Calculated properties

Formula & Space group & Method & Theoretical band gap E$_{g}$ [eV] & measured \\
\hline
CdGaSbS4 & I-4 & r2SCAN+rVV10 & 1.20 & - \\
defect chalcopyrite HgGa$_{2}$Te$_{4}$ & I-4 & DFT (r2SCAN) & 1.11 & - \\
NiBeAs & F-43m & DFT (r2SCAN) & 0.00 & - \\
I4 Pd1 Tl2 & P4/mmm & hybrid DFT (HSE06) & 1.18 & - \\
CdSeO3 & R-3 & hybrid DFT (HSE06) & 4.08 & - \\
BaTiB$_{2}$O$_{6}$ & Cm & DD-r2SCANH with spin-orbit coupling & 7.00 & - \\
KLiMoO4 & Cc & evGW0 & 8.00 & - \\
BaGe$_{2}$P$_{2}$ & P4$_{2}$mc & hybrid DFT (HSE06) & 1.25 & - \\
LiBi(CO$_{3}$)$_{2}$ & Pmn2$_{1}$ & DD-r2SCANH with spin-orbit coupling & 5.21 & - \\
PbBiO2Cl & Cmcm & G0W0 with spin-orbit coupling & 3.17 & optical gap = 2.45 eV (at an unstated temperature, by diffuse reflectance, on a powder) \\
Ba(N$_{3}$)Cl & P2$_{1}$/m & hybrid DFT (HSE06) & 5.41 & - \\
Rb$_{3}$VO(CO$_{3}$)(O$_{2}$)$_{2}$ & Cm & hybrid DFT (HSE06) & 4.13 & - \\
Rb2MgGeS4 & C2 & r2SCAN+rVV10 & 3.24 & - \\
Rb$_{2}$NiCl$_{6}$ & Fm-3m & hybrid DFT (HSE06) & 1.66 & - \\
Ag$_{2}$CuTaS$_{4}$ & P-42m & hybrid DFT (HSE06) & 2.81 & - \\
cation-ordered orthorhombic ZnTiN$_{2}$ & - & DD-r2SCANH with spin-orbit coupling & 3.67 & - \\